Calculated properties

| crystal | space group | case | method | remark | result | observed |
|---|---|---|---|---|---|---|
| triphylite (lithium iron phosphate) | - | biaxially strained by +0.8% in the (100) plane | GGA-PBE | not the ground state | largest spin moment on one atom 3.603 μB; energy relative to the unstrained cell 0.539 meV/atom; mean in-plane stress, positive in tension 1.309 GPa | unstrained LiFePO4 (olivine, Pnma): ordered moment 3.8 μB (for Fe, neutron diffraction) |
| Ca2HfVO6 | P4/mmm | - | r²SCAN | doubtful | largest spin moment on one atom 0.761 μB | - |
| PrBiTe₂Cl₂ | P4mm | - | PBE+D3(BJ) | - | largest spin moment on one atom 1.942 μB | - |
| Mo₄AlSe₈ | F4̄3m | - | GGA-PBE | - | largest spin moment on one atom 0.000 μB | - |
| cubic perovskite KNiF3 | Pm-3m | +2.4% uniaxial strain along [110], other dimensions held | mBJ | - | largest spin moment on one atom 1.858 μB | unstrained KNiF3 (perovskite, Pm-3m): ordered moment 1.9 μB (for Ni, neutron diffraction) |
| molysite (ferric chloride) | R3̄ | ε_[112̄0] = +2%, uniaxial | rVV10 | not the ground state | largest spin moment on one atom 3.808 μB; energy relative to the unstrained cell 1.120 meV/atom; uniaxial stress, positive in tension 0.763 GPa | unstrained FeCl3 (R-3): ordered moment 4.3 μB (for Fe, 4.2 K, neutron diffraction) |
| Ni4Ge8Si | I41/a | - | GGA-PBE | - | largest spin moment on one atom 0.000 μB | - |
| PbFeO₂ | P4/mmm | - | HSEsol | - | largest spin moment on one atom 3.472 μB | - |
| Co₂HfO₄ | P4₁ | - | r²SCAN | - | largest spin moment on one atom 2.650 μB | - |
| HfTiVCo₉ | R3m | - | GGA-PBE | - | largest spin moment on one atom 1.150 μB | - |
| CaPbCrNbO₆ | F4̄3m | - | PBE+U | - | largest spin moment on one atom 2.611 μB | - |
| VTaSe₄ | P6̄m2 | AFM stacking of FM (101̄0) layers | vdW-DF-cx | - | largest spin moment on one atom 0.000 μB | - |
| EuMg2Sb2 | P-3m1 | at 6 GPa | r²SCAN | - | largest spin moment on one atom 6.857 μB | - |
| BaNi₂PAs | P4mm | AFM stacking of FM (110) layers | rVV10 | - | largest spin moment on one atom 0.105 μB | - |
| K2CoAs2O7 | P-421m | - | PBE+U | - | largest spin moment on one atom 2.710 μB | - |
| rhodochrosite (MnCO3) | R-3c | - | GGA-PBE | - | largest spin moment on one atom 4.393 μB | ordered moment 5 μB (calcite, for Mn) |
| VFeP2S6 | C2 | +2% biaxial strain in the (001) plane | rVV10 | - | largest spin moment on one atom 3.017 μB; energy relative to the unstrained cell 6.850 meV/atom; mean in-plane stress, positive in tension 2.739 GPa | - |
| Mn₂SeSO₈ | Amm2 | AFM stacking of FM (100) layers | GGA-PBEsol | - | largest spin moment on one atom 4.721 μB; energy relative to the ferromagnetic start -49.24 meV per Mn atom | - |
| SrNb₂V₂O₁₁ | R3̄m | - | PBE+U | - | largest spin moment on one atom 0.000 μB | - |
| Fe₂IrPd | P4/mmm | biaxially strained by -0.8% in the (001) plane | revPBE | - | largest spin moment on one atom 2.906 μB | - |
| Li₂CrF₅ | C2/c | - | r²SCAN | - | largest spin moment on one atom 2.870 μB | - |
| Mg₂Mn₂Nb₂O₉ | P3̄c1 | - | r²SCAN | - | largest spin moment on one atom 4.490 μB | - |
| ZnCdCu₂F₈ | Cccm | - | PBE+U | - | largest spin moment on one atom 0.778 μB | - |
| Cu₂CoVF₇ | Imma | - | PBE+U | - | largest spin moment on one atom 2.800 μB | - |